1. monoclinic Gd₂O₇Si₂ [C2/m, no. 12]: HSE12 maximum site-projected spin moment 6.880 μ_B
2. CsScMnBr6 [P312]: GGA-PBEsol maximum site-projected spin moment 4.377 μ_B
3. trigonal BaK₂MnO₈V₂ [P3̄m1, no. 164], -2% biaxial strain in the (11-20) plane: HSE12 maximum site-projected spin moment 4.559 μ_B
4. YNiO2 [P4/mmm], on the lattice of LaNiO2: GGA-PBEsol (remark: doubtful) maximum site-projected spin moment 0.166 μ_B
5. MgMnF6 [Fm-3m], spins 90° spiral: LDA maximum site-projected spin moment 2.564 μ_B, energy relative to the ferromagnetically initialized state -4.853 meV per Mn atom
6. rhombohedral MgO₃V [R3̄, no. 148], spins alternating (10-10) planes: r²SCAN-L maximum site-projected spin moment 0.887 μ_B
7. monoclinic NiO₄W [P2/c, no. 13], +4.5% uniaxial strain along [010], other dimensions held: WC maximum site-projected spin moment 1.581 μ_B; vs experimental value: unstrained NiO4W (P2/c): ordered moment 2.25 μB (single crystal, for Ni, single-crystal neutron diffraction)
8. Ni2ZrSnO6 [R3], spins alternating (0001) planes: optB88-vdW maximum site-projected spin moment 1.438 μ_B